## Li$_2$MoO$_3$(TeO$_3$) in No. 14, geometry optimized with r2SCAN
evGW0 results
calculated band gap: 5.55 eV

## zincblende ZnSe
r2SCAN-L results
calculated least direct gap: 1.57 eV
observed: band gap = 2.8 eV (0 K)

## Zn$_3$P$_2$S$_8$ in No. 118
vdW-DF3-opt2 results
volume: 21.0 Å³/atom
observed: volume = 21.31 Å³/atom (diffraction)

## A15 V3Si in Pm-3n
vdW-DF-cx results
formation energy: -0.49 eV/atom
observed: formation enthalpy = -154.9 kJ/mol (cubic)

## Ru2CeSi2 in No. 139
rVV10 results
elastic constant C33: 212 GPa
elastic constant C44: 70.8 GPa
elastic constant C66: 110 GPa
observed: C33 = 121.5 GPa (tetragonal ThCr2Si2-type, 300 K, elastic constants reported in earlier work)

## cubic Mg$_2$Sn
r²SCAN results
lattice constant a: 6.750 Å
observed: a = 6.76 Å (cF12)

## KAg$_2$SbS$_3$ in No. 2, geometry optimized with r2SCAN
HSE results
calculated band gap: 2.61 eV

## hexagonal close-packed Zr
revTPSS results
bulk modulus: 99 GPa
observed: bulk modulus = 94.9 GPa (298 K)

## corundum-type V2O3 in R-3c
r²SCAN results
lattice constant a: 4.969 Å
lattice constant c: 13.991 Å
observed: a = 4.951 Å (corundum)

## cubic diamond (C)
AM05 results
TO phonon at Γ: 1313 cm⁻¹
LO phonon at Γ: 1313 cm⁻¹
observed: zone-centre TO phonon = 1332 cm⁻¹ (diamond, first-order Raman shift), zone-centre LO phonon = 1331 cm⁻¹ (diamond, degenerate with TO, Raman)

## cubic SrTiO$_3$
PBE0 results
remark: without LO-TO splitting
highest zone-center phonon frequency: 537 cm-1
observed: highest zone-centre phonon = 546.1 cm⁻¹ (cubic perovskite, single crystal, 300 K, FTIR reflectivity)

## K$_2$ReH$_9$ (potassium rhenium hydride) in No. 189
r2SCAN0 results
calculated least direct gap: 7.52 eV

## Ba$_3$Zr$_2$S$_7$ (barium zirconium sulfide) in No. 136
MS2 results
lattice constant a: 7.121 Å
lattice constant c: 25.337 Å
observed: a = 7.071, c = 25.418 Å (n=2 Ruddlesden-Popper, tetragonal, single crystal, 100 K, single-crystal X-ray diffraction)

## ilmenite-type CoTiO$_3$
BEEF-vdW results
remark: in its own antiferromagnetic order
net magnetic moment: 0.00 μB/atom

## karrooite (MgTi$_2$O$_5$)
r2SCAN0 results
lattice constant a: 3.704 Å
lattice constant b: 9.659 Å
lattice constant c: 9.948 Å
observed: a = 3.745, b = 9.728, c = 9.99 Å (diffraction, on the paper's own axes)

## yttrium gallium garnet (Y$_3$Ga$_5$O$_{12}$)
r²SCAN results
lattice constant a: 12.282 Å
observed: a = 12.27 Å (garnet)

## ZrS$_3$ (zirconium sulfide) in No. 11
HSE06+D3 results
lattice constant a: 5.053 Å
lattice constant b: 3.589 Å
lattice constant c: 8.788 Å
cell angle β: 97.11 degrees
observed: a = 5.111, b = 3.618, c = 8.973 Å (powder XRD at room temperature, on the paper's own axes)

## B1 BaS
HSE06+D3 results
volume: 31.4 Å³/atom
observed: volume = 32.58 Å³/atom (diffraction)

## defect chalcopyrite HgGa2Se4 in I-4
MS2 results
lattice constant a: 5.787 Å
lattice constant c: 10.845 Å
observed: a = 5.7 Å

## pyrite-type MnTe$_2$
revTPSS results
volume: 23.2 Å³/atom
observed: volume = 27.89 Å³/atom (diffraction)

## SrBi2O6 in P-31m
RPBE results
lattice constant a: 5.684 Å
lattice constant c: 5.559 Å
observed: a = 5.541, c = 5.34 Å (diffraction)

## Pd$_2$TiIn intermetallic in No. 225
rev-vdW-DF2 results
formation energy: -0.58 eV/atom

## inverse spinel MgIn$_2$S$_4$ in No. 74
rVV10 results
lattice constant a: 7.741 Å
lattice constant b: 7.664 Å
lattice constant c: 10.845 Å

## EuWO$_4$ (europium tungsten oxide) in No. 88
B3LYP results
remark: of the electrons alone, at long wavelengths
refractive index: 1.94
birefringence: 0.0205

## L12 FePd$_3$
r2SCAN-L results
formation energy: -0.10 eV/atom
observed: formation enthalpy = -63.99 kJ/mol (high-temperature direct synthesis calorimetry)

## Sr2AlNbO6 in Fm-3m
r2SCAN+D4 results
static dielectric constant: 25.1
observed: static permittivity = 25 (ceramic, microwave frequency)

## SmCrO$_3$ (samarium chromium oxide) in No. 62
r2SCAN0 results
remark: 4f levels left out
calculated band gap: 5.97 eV

## HoAu$_2$ intermetallic in No. 139
optB88-vdW results
formation energy: -0.96 eV/atom

## spinel MnFe$_2$O$_4$
RPBE results
elastic constant C33: 184 GPa
elastic constant C44: 67.6 GPa
elastic constant C66: 67.6 GPa

## 2H-SnS2 in P-3m1
vdW-DF-cx results
lattice constant a: 3.663 Å
lattice constant c: 5.873 Å
observed: a = 3.647, c = 5.899 Å (2H)

## Na$_3$Li(SO$_4$)$_2$·6H$_2$O in No. 161
AM05 results
volume: 10.0 Å³/atom

## beta-Ag$_8$SnSe$_6$
r2SCAN+D3 results
remark: it relaxed far from the starting structure
formation energy: -0.19 eV/atom
observed: formation enthalpy = -320 kJ/mol (from the EMF of concentration cells)